Computed values

## Ga2BaGeSe6 (P1, #1)
HSE06 hybrid DFT results
calculated energy gap: 2.86 eV
expt.: Ga2BaGeSe6 (R3): band gap = 2.38 eV

## chalcopyrite-type SnZnP2
DD-RSH-CAM with spin-orbit coupling results
calculated energy gap: 1.78 eV
expt.: band gap = 1.45 eV (chalcopyrite)

## CrV (Pm-3m, #221)
revTPSS results
calculated energy gap: 0.00 eV

## Zn2Ba2ClF7 (P2_1/m, #11)
HSE06 hybrid DFT results
calculated energy gap: 6.36 eV

## Ba3As2O8 (R-3m, #166)
HSE06 hybrid DFT results
calculated energy gap: 6.33 eV

## Ta2CoMg2O8 (C2/c, #15)
HSE06 hybrid DFT results
calculated energy gap: 4.28 eV

## Nd2O5C (Cmcm, #63)
HSE06 hybrid DFT results
remark: 4f levels left out
calculated energy gap: 5.54 eV

## Sn3SiO8 (Immm, #71)
HSE06 hybrid DFT results
calculated energy gap: 3.37 eV